Simulation summary

Q: What does DFT (PBEsol) give for trigonal AgCu3Au3In (P3m1, trigonal) (2 + 2 superlattice)?
A: The E_f is 0.0 eV atom⁻¹.

Q: What does MACE-MPA-0 (machine-learned potential) give for orthorhombic cobalt monosilicide (Pnma, orthorhombic)?
A: The E_f is -0.5 eV atom⁻¹.
In the lab, CoSi (P213) shows a formation enthalpy of -94.59 kJ/mol (298 K, Knudsen effusion mass spectrometry).

Q: What does DFT (PBEsol) give for tetragonal Y6Ga2CN (P4/mmm, tetragonal) (2 + 2 superlattice)?
A: The E_f is -0.8 eV atom⁻¹.

Task: estimate the PET-OMAD-S (machine-learned potential) result for cubic Zr3In (Pm-3n, cubic).
Answer: E_f -0.3 eV atom⁻¹

Q: What does LAK give for cubic Ti6MoFe (Pm-3, cubic) (remark: doubtful: it includes the strain energy of another functional's geometry)?
A: The E_f is 0.3 eV atom⁻¹.

Q: What does HSE06 hybrid DFT give for cubic Ta3Sb (Pm-3n, cubic) (remark: doubtful: it includes the strain energy of another functional's geometry)?
A: The E_f is -0.2 eV atom⁻¹.

Q: What does DFT (PBEsol) give for tetragonal La2FeIrPd2Sb4 (P4mm, tetragonal) (1 + 1 superlattice)?
A: The E_f is -0.8 eV atom⁻¹.

Task: estimate the revTPSS result for trigonal Au4In4BiSb (P-3m1, trigonal) (1 + 1 superlattice) (remark: doubtful: it includes the strain energy of another functional's geometry).
Answer: E_f 0.0 eV atom⁻¹

Q: What does r2SCAN meta-GGA give for Ti2SnC MAX phase (P63/mmc)?
A: The E_f is -0.8 eV atom⁻¹.

Q: What does HSE06 hybrid DFT give for LiCu3 (I4/mmm)?
A: The E_f is 0.0 eV atom⁻¹.

Q: What does DFT (PBEsol) give for monoclinic NiPtAu2Ag4 (Pm, monoclinic) (1 + 1 superlattice)?
A: The E_f is 0.0 eV atom⁻¹.

Task: estimate the DFT (PBEsol) result for MnRuAs2P2 (P2) (2 + 2 superlattice).
Answer: E_f -0.4 eV atom⁻¹

Q: What does SCAN give for orthorhombic Hf3Ti3Au2 (Pmmm, orthorhombic) (1 + 1 superlattice) (remark: doubtful: it includes the strain energy of another functional's geometry)?
A: The E_f is -0.4 eV atom⁻¹.

Task: estimate the BEEF-vdW result for monoclinic Zr2TiSnS2Se6 (Cm, monoclinic) (2 + 2 superlattice) (remark: doubtful: it includes the strain energy of another functional's geometry).
Answer: E_f -1.0 eV atom⁻¹

Task: estimate the DFT-LDA result for hexagonal ZrPt2Ga (P6_3/mmc, hexagonal).
Answer: E_f -1.0 eV atom⁻¹

Q: What does TM give for orthorhombic InAg3Sb (Pmmn, orthorhombic) (remark: doubtful: it includes the strain energy of another functional's geometry)?
A: The E_f is 0.0 eV atom⁻¹.

Task: estimate the SevenNet-0+D3(BJ) (machine-learned potential) result for tetragonal Li2Nb2FeRuPb2 (P-4m2, tetragonal) (1 + 1 superlattice).
Answer: E_f 0.0 eV atom⁻¹

Task: estimate the r²SCAN+SOC result for cubic VRu3 (Pm-3m, cubic) (remark: doubtful: it includes the strain energy of another functional's geometry).
Answer: E_f -0.1 eV atom⁻¹

Q: What does SevenNet-0 (machine-learned potential) give for Cr3Si-type Nb3Sb?
A: The E_f is -0.2 eV atom⁻¹.

Task: estimate the DFT (PBEsol) result for Ti5Cr (P-62m).
Answer: E_f 0.1 eV atom⁻¹

Q: What does SevenNet-0 (machine-learned potential) give for tetragonal TaNbMo8 (P4/m, tetragonal) (1 + 1 superlattice)?
A: The E_f is -0.1 eV atom⁻¹.

Task: estimate the DFT-LDA result for hexagonal YBiIn2O6 (P-6m2, hexagonal) (2 + 2 superlattice) (remark: doubtful: it includes the strain energy of another functional's geometry).
Answer: E_f -2.3 eV atom⁻¹

Task: estimate the PET-OMAD-S (machine-learned potential) result for orthorhombic Ti3S (Cmcm, orthorhombic).
Answer: E_f -1.0 eV atom⁻¹

Task: estimate the rVV10 result for tetragonal Sc8FeRuCo2 (P422, tetragonal) (1 + 1 superlattice) (remark: doubtful: it includes the strain energy of another functional's geometry).
Answer: E_f -0.3 eV atom⁻¹